Computed values

ordered CuIn0.5Ga0.5S2 (#82), in the unit cell of Cu2InGaSe4 / rSCAN / calculated direct band gap: 0.208 eV
Ta2NbC3 (P3) / SevenNet-l3i5 (machine-learned potential) / elastic stiffness coefficient c44: 117.2 GPa / Poisson's ratio (Voigt–Reuss–Hill average): 0.359 / polycrystalline longitudinal sound velocity: 5.591 km s⁻¹ / v_t (polycrystal): 2.623 km s⁻¹ / Debye temperature Θ_D from the average sound velocity: 382.9 K
ordered Mg0.5Zn0.5Se (#156) / HSE06@PBE / calculated direct band gap: 2.475 eV
HfSnS2Se2 (P3m1), -0.75% uniaxial strain along [11-20] / SevenNet-l3i5+D3(BJ) (machine-learned potential) / total energy per atom referenced to zero strain: 0.385 meV atom⁻¹ / σ_uniaxial (tensile > 0): -0.695 GPa
MnFe3 intermetallic (#166), under biaxial strain of -1% in the (11-20) plane / GGA-PBEsol (remark: doubtful) / total energy per atom referenced to zero strain: 3.355 meV atom⁻¹
Pd6GeSi2 (#189) / GGA-PBE / cell length a: 6.612 Å / c lattice constant: 3.520 Å / density: 9.561 g/cm3 / mean nearest-neighbor separation: 2.498 Å
ordered Hf0.5Ti0.5O2 (#119), under biaxial strain of +0.5% in the (110) plane / RPBE (remark: doubtful) / electron band mass: 0.85 mₑ
zinc-blende GeC (F-43m), +3.6% uniaxial strain along [111] / GGA-PBE / cell length a: 4.654 Å / density: 5.583 g/cm3 / mean nearest-neighbor separation: 2.003 Å / distance from carbon to the closest atom in its first coordination shell: 2.003 Å / longest C–neighbour distance in the first coordination sphere: 2.052 Å / average Poisson strain: -0.307 %
YHfC2 (R-3m), on the lattice of YNbC2 / r2SCAN+SOC / density of states at the Fermi level: 0.452 states/eV per atom / Fermi velocity averaged over the Fermi surface: 6.329 10⁵ m/s
vanadium zinc carbide V4ZnC3 (#194) / MACE-MPA-0 (machine-learned potential) / cell volume per atom: 10.5 Å³/atom
ordered Mg0.5Zn0.5Sc2Se4 (#216), under biaxial strain of -2% in the (001) plane / GGA-PBEsol / reciprocal of the direction-averaged inverse hole effective mass: 0.327 mₑ / total energy per atom referenced to zero strain: 4.327 meV atom⁻¹ / ⟨σ_∥⟩ (tension positive): -1.435 GPa
palladium nickel telluride Pd5NiTe6 (#164), -2.25% [0001] uniaxial strain / WC / calculated band-gap energy: 0.00 eV
sodium iron niobium oxide NaFeNb2O6 (#123), at 10 GPa / r²SCAN / total magnetic moment per atom: 0.32 Bohr magnetons per atom
GaAl5P3As3 (#156), under biaxial strain of +1% in the (0001) plane / PBE0@PBE / calculated band-gap energy: 2.74 eV
Ni2BiPO6 (#63) / PBE+U / formation enthalpy: -1.93 eV atom⁻¹
1T-vanadium(IV) sulfide, in the unit cell of VSe2 / MS2 / DOS within ~0.2 eV of E_F: 0.405 states/eV per atom / Fermi velocity averaged over the Fermi surface: 1.543 10⁵ m/s / spin polarisation in the vicinity of the Fermi level: 92.97 % / maximum local spin moment: 1.135 μ_B
TiMo2SiC4 (P3m1), P3m1 order with 40% unlike pairs / optB86b-vdW / DOS within ~0.4 eV of E_F: 0.606 states/eV per atom
rock-salt zirconium monoarsenide, (001)-plane biaxial strain: +1.5%, cell clamped out of plane / GGA-PBEsol (remark: doubtful) / total energy per atom referenced to zero strain: 8.931 meV atom⁻¹
copper tin oxide CuSnO2 (#99) / PBE+D3(BJ) / cell volume per atom: 15.3 Å³/atom
AuCu3-type ThSn3 (#221) / AM05+SOC (remark: doubtful) / DOS within ~0.2 eV of E_F: 0.814 states/eV per atom / Fermi velocity averaged over the Fermi surface: 5.228 10⁵ m/s
Sc3BBi (#221) / MACE-MPA-0 (machine-learned potential) / formation enthalpy: -0.54 eV atom⁻¹
argutite (germanium(IV) oxide) / HSE / calculated direct band gap: 3.531 eV; vs expt.: band gap = 4.68 eV (rutile)
InBP2 (#160) / PET-OMat-S (machine-learned potential) / lowest zone-center optical phonon frequency (negative if imaginary): 102.6 cm-1
scandium gallium nitride Sc2GaN3 (#71), in the unit cell of Sc2InN3 / MACE-MPA-0 (machine-learned potential) / Hill-averaged shear modulus G_H: 65.52 GPa / polycrystalline Young's modulus (Hill): 165.7 GPa
HfZrO3Te, sheet, -1% uniaxial strain along a shortest lattice vector / GGA-PBEsol / resulting in-plane strain in the transverse direction: 0.114 %
ordered ScIn0.5Al0.5O3 (#146), under biaxial strain of -2% in the (0001) plane / LDA / calculated direct band gap: 4.139 eV
delafossite copper aluminum dioxide (#166) / rigid-ion Morse (force field) / cell volume per atom: 9.8 Å³/atom; vs expt.: volume = 10.04 Å³/atom (diffraction)
tantalum(IV) carbide (#189), in the unit cell of TaN / LDA / calculated band-gap energy: 0.00 eV
GeSi5 (P3m1), +0.75% biaxial strain in the (0001) plane / GFN1-xTB (tight binding) / total energy per atom referenced to zero strain: 1.335 meV atom⁻¹ / ⟨σ_∥⟩ (tension positive): 1.272 GPa
lead cadmium telluride PbCd2Te3 (#156) / GGA-PBEsol / density: 5.964 g/cm3 / mean nearest-neighbor separation: 2.859 Å / cell length a: 4.614 Å / c lattice constant: 12.31 Å / average distance from the Pb site to its 4 nearest neighbors: 3.122 Å
scandium orthoaluminate (#161) / GGA-PBE / calculated band-gap energy: 4.67 eV
BaSrHfNbO6 (#47) / vdW-DF2 / formation enthalpy: -3.50 eV atom⁻¹